In experiments on MgGeO3 (Pbca), the optical gap is 5.68 eV (polycrystal, 295 K, diffuse reflectance). When CaIrO3-type magnesium metagermanate is calculated with rSCAN, the theoretical largest eigenvalue gap in the neighborhood of the Fermi level is 3.684 eV and the theoretical HOMO-LUMO energy gap ΔEHL is 3.684 eV.
We ran r2SCAN+rVV10 on tribarium silicate in No. 140 and found that its theoretical largest eigenvalue gap in the neighborhood of the Fermi level is 3.924 eV and its theoretical HOMO-LUMO energy gap ΔEHL is 3.924 eV.
We ran hybrid DFT (HSE06) on a neutral Ti interstitial in Ba2TiSnO6 in Fm-3m (40-atom cell) and found that its theoretical largest eigenvalue gap in the neighborhood of the Fermi level is 1.764 eV, its theoretical HOMO-LUMO energy gap ΔEHL is 1.462 eV, its cell spin magnetic moment is 2 μ_B and its maximum site-projected spin moment is 0.778 μ_B.
Experimentally, undoped Al2SiO5 (kyanite, P-1) has a band gap of 9.4 eV (300 K, normal-incidence specular reflectance). We ran r2SCAN+rVV10 on an Ag dopant on an Al site (site 4 of 4) in kyanite (Al2SiO5) in No. 2 (1 in 8) and found that its theoretical largest eigenvalue gap in the neighborhood of the Fermi level is 4.035 eV and its theoretical HOMO-LUMO energy gap ΔEHL is 0.433 eV.
We ran HLE17 on a Te dopant on a Se site (site 1 of 2) in a sheet of Ge4SSe3 (16.7% Te) and found that its theoretical largest eigenvalue gap in the neighborhood of the Fermi level is 1.423 eV and its theoretical HOMO-LUMO energy gap ΔEHL is 1.423 eV.
We ran LMBJ on a B dopant on a Ga site (site 2 of 4) in Ga4Al2AsSb5 in No. 1 (1 in 12) and found that its theoretical largest eigenvalue gap in the neighborhood of the Fermi level is 0.411 eV and its theoretical HOMO-LUMO energy gap ΔEHL is 0.411 eV.
We ran hybrid DFT (HSE06) on a Br dopant on a S site (site 2 of 2) in Tl3BS3 in No. 11 (1 in 12) and found that its theoretical largest eigenvalue gap in the neighborhood of the Fermi level is 1.474 eV and its theoretical HOMO-LUMO energy gap ΔEHL is 0.000 eV.
When undoped BaGe2 (orthorhombic, Pnma) is measured, the band gap is 1.0 eV. We ran DD-r2SCANH on a Sr dopant on a Ba site (9-fold site) in orthorhombic barium digermanide (1 in 16) and found that its theoretical largest eigenvalue gap in the neighborhood of the Fermi level is 1.167 eV and its theoretical HOMO-LUMO energy gap ΔEHL is 1.167 eV.
We ran hybrid DFT (HSE06) on Hf substituting for Sc in ScCrS3 in R-3 (1 in 6) and found that its theoretical largest eigenvalue gap in the neighborhood of the Fermi level is 1.417 eV, its theoretical HOMO-LUMO energy gap ΔEHL is 0.000 eV, its cell spin magnetic moment is 19 μ_B and its maximum site-projected spin moment is 3.179 μ_B.
Experimentally, In0.5Al0.5P (zincblende random alloy, F-43m) has a smallest direct gap of 2.6 eV (film, low-temperature optical absorption). When InAlP2 in Pmm2 is calculated with hybrid DFT (HSE06), the theoretical largest eigenvalue gap in the neighborhood of the Fermi level is 2.163 eV and the theoretical HOMO-LUMO energy gap ΔEHL is 2.163 eV.
We ran MS-PBEl on In4P3As in No. 156 and found that its theoretical largest eigenvalue gap in the neighborhood of the Fermi level is 0.553 eV and its theoretical HOMO-LUMO energy gap ΔEHL is 0.553 eV.
We ran hybrid DFT (HSE06) on Te substituting for As in Li4BaAs2 in R-3m (1 in 14) and found that its theoretical largest eigenvalue gap in the neighborhood of the Fermi level is 1.254 eV and its theoretical HOMO-LUMO energy gap ΔEHL is 0.000 eV.